hexagonal Ti3Co13 (P-6m2), at 4 gigapascals | r2SCAN (remark: doubtful) | lattice constant a: 5.001 Å | lattice constant c: 8.264 Å | density: 8.438 g/cm³ | mean distance to the nearest neighbour: 2.434 Å | shortest distance from Ti to its first shell of neighbours: 2.437 Å | longest distance from Ti to its first shell of neighbours: 2.665 Å
C5H3I2N (Fmm2), at 3 GPa | HSE06+D3 | lattice constant a: 6.288 Å | lattice constant b: 16.40 Å | lattice constant c: 5.949 Å | density: 3.583 g/cm³ | mean distance to the nearest neighbour: 1.328 Å | shortest distance from I to its first shell of neighbours: 2.086 Å; vs experimental value: C5H3I2N (Fmm2): a = 6.804, b = 17.011, c = 6.196 Å (148 K, diffraction, on the paper's own axes)
rhombohedral Nb2TiTa2C5 (R3m), at 8 gigapascals | r2SCAN | lattice constant a: 3.123 Å | lattice constant c: 38.16 Å | density: 10.13 g/cm³ | mean distance to the nearest neighbour: 2.198 Å | shortest distance from C to its first shell of neighbours: 2.168 Å | longest distance from C to its first shell of neighbours: 2.230 Å
orthorhombic W2CoAg (Pmm2), at 4 gigapascals | r2SCAN | lattice constant a: 2.687 Å | lattice constant b: 4.390 Å | lattice constant c: 4.868 Å | density: 15.45 g/cm³ | mean distance to the nearest neighbour: 2.672 Å
triclinic C7H10O5 (P1), at 4 gigapascals | r2SCAN+D3(BJ) | lattice constant a: 4.743 Å | lattice constant b: 5.233 Å | lattice constant c: 6.614 Å | density: 1.876 g/cm³ | mean distance to the nearest neighbour: 1.114 Å | shortest distance from C to its first shell of neighbours: 1.082 Å
tetragonal Ru3ZnSi2 (P4/mmm), at 9 gigapascals | r2SCAN | lattice constant a: 2.887 Å | lattice constant c: 8.858 Å | density: 9.551 g/cm³ | mean distance to the nearest neighbour: 2.474 Å
rhombohedral MnFeCoNi (R3m), biaxial ε∥ = +3%, (0001) plane | PBEsol | lattice constant a: 2.511 Å | lattice constant c: 23.83 Å | density: 8.747 g/cm³ | mean distance to the nearest neighbour: 2.436 Å | shortest distance from Fe to its first shell of neighbours: 2.484 Å | longest distance from Fe to its first shell of neighbours: 2.511 Å
tetragonal Mn4Ni5 (I4/mmm) | PBEsol (remark: not the ground state) | lattice constant a: 7.474 Å | lattice constant c: 3.600 Å | density: 8.476 g/cm³ | mean distance to the nearest neighbour: 2.439 Å | shortest distance from Ni to its first shell of neighbours: 2.413 Å | longest distance from Ni to its first shell of neighbours: 2.538 Å
OF2 (Pnma), at 4 GPa | r2SCAN+D3(BJ) (remark: doubtful) | lattice constant a: 9.194 Å | lattice constant b: 2.856 Å | lattice constant c: 4.961 Å | density: 2.753 g/cm³ | mean distance to the nearest neighbour: 1.414 Å | shortest distance from O to its first shell of neighbours: 1.413 Å
trigonal Zr2SnS6 (P-3m1) | r2SCAN+rVV10 | lattice constant a: 3.670 Å | lattice constant c: 17.64 Å | density: 3.983 g/cm³ | mean distance to the nearest neighbour: 2.568 Å
orthorhombic Co9Cu5 (Amm2), biaxial ε∥ = +3.6%, (001) plane | PBEsol | lattice constant a: 4.162 Å | lattice constant b: 17.82 Å | lattice constant c: 4.208 Å | density: 9.025 g/cm³ | mean distance to the nearest neighbour: 2.438 Å | shortest distance from Cu to its first shell of neighbours: 2.439 Å
HfTaSnSe6 (Cm), at 1.5 GPa | r2SCAN+D3(BJ) | lattice constant a: 13.66 Å | lattice constant b: 3.653 Å | lattice constant c: 8.827 Å | density: 7.388 g/cm³ | mean distance to the nearest neighbour: 2.615 Å | shortest distance from Ta to its first shell of neighbours: 2.564 Å
rhombohedral RbCeTe2 (R-3m) | PBEsol | lattice constant a: 4.601 Å | lattice constant c: 25.17 Å | density: 5.192 g/cm³ | mean distance to the nearest neighbour: 3.283 Å; vs experimental value: a = 4.656 Å (powder, synchrotron X-ray and neutron co-refinement)
MoH3F3 (R3m), at 12 GPa | HSE06+D3 | lattice constant a: 6.275 Å | lattice constant c: 4.618 Å | density: 4.934 g/cm³ | mean distance to the nearest neighbour: 1.754 Å | shortest distance from F to its first shell of neighbours: 2.047 Å | longest distance from F to its first shell of neighbours: 2.104 Å
Mn4GaC2As (P-6m2), at 1.5 GPa | r2SCAN | lattice constant a: 2.976 Å | lattice constant c: 11.81 Å | density: 7.120 g/cm³ | mean distance to the nearest neighbour: 2.144 Å | shortest distance from C to its first shell of neighbours: 1.989 Å | longest distance from C to its first shell of neighbours: 2.018 Å
Ti2Co4GaAl (P4/mmm), P4/mmm order with 100% unlike pairs | r2SCAN | lattice constant a: 4.104 Å | lattice constant c: 5.780 Å | density: 7.304 g/cm³ | mean distance to the nearest neighbour: 2.507 Å
La3TiAl2O9 (P-3m1) | r2SCAN (remark: doubtful: the run may have ended in a false, metastable or unconverged electronic or spin state) | lattice constant a: 5.431 Å | lattice constant c: 6.644 Å
tetragonal BaAg2As2 (I4/mmm), under uniaxial strain of -0.8% in the [001] direction | r2SCAN | lattice constant a: 4.585 Å | lattice constant c: 11.17 Å | density: 7.114 g/cm³ | mean distance to the nearest neighbour: 2.830 Å | shortest distance from Ba to its first shell of neighbours: 3.492 Å | longest distance from Ba to its first shell of neighbours: 3.612 Å; vs experimental value: unstrained BaAg2As2 (I4/mmm): a = 4.603, c = 10.867 Å (single crystal, 295 K, single-crystal and powder X-ray diffraction)
Hf2NiSi2 (C2/m) | r2SCAN | lattice constant a: 9.667 Å | lattice constant b: 3.854 Å | lattice constant c: 9.384 Å | density: 10.14 g/cm³ | mean distance to the nearest neighbour: 2.452 Å | β of the conventional cell: 117.8 °
tetragonal AgAlSiTe4 (I-4), under uniaxial strain of +0.8% in the [001] direction | HSE06 | lattice constant a: 6.148 Å | lattice constant c: 11.52 Å | density: 5.137 g/cm³ | mean distance to the nearest neighbour: 2.585 Å | shortest distance from Ag to its first shell of neighbours: 2.811 Å | longest distance from Ag to its first shell of neighbours: 2.811 Å
MAX-phase Ti2AlN | r2SCAN | lattice constant a: 2.981 Å | lattice constant c: 13.61 Å | density: 4.334 g/cm³ | mean distance to the nearest neighbour: 2.266 Å | shortest distance from Ti to its first shell of neighbours: 2.081 Å | longest distance from Ti to its first shell of neighbours: 2.081 Å; vs experimental value: a = 2.989, c = 13.615 Å (powder, XRD), density 4.31 g/cm³ (hexagonal H phase, 298 K, calculated from lattice parameters)
15R-ZnS (R3m), under uniaxial strain of +1.5% in the [0001] direction | HSE06 | lattice constant a: 3.825 Å | lattice constant c: 47.76 Å | density: 4.011 g/cm³ | mean distance to the nearest neighbour: 2.354 Å | shortest distance from Zn to its first shell of neighbours: 2.353 Å | longest distance from Zn to its first shell of neighbours: 2.371 Å; vs experimental value: unstrained ZnS (15R, R3m): a = 3.82, c = 46.8 Å (hexagonal axes); unstrained ZnS (hexagonal, P63mc): density 3980 kg/m³ (298 K)
RuAlO4 (P21/c) | r2SCAN | lattice constant a: 5.354 Å | lattice constant b: 4.494 Å | lattice constant c: 5.385 Å | density: 5.395 g/cm³ | mean distance to the nearest neighbour: 1.896 Å | β of the conventional cell: 114.2 °
orthorhombic MnFePtNi5 (Amm2) | PBEsol | lattice constant a: 3.561 Å | lattice constant b: 7.159 Å | lattice constant c: 7.160 Å | density: 10.90 g/cm³ | mean distance to the nearest neighbour: 2.467 Å | shortest distance from Pt to its first shell of neighbours: 2.515 Å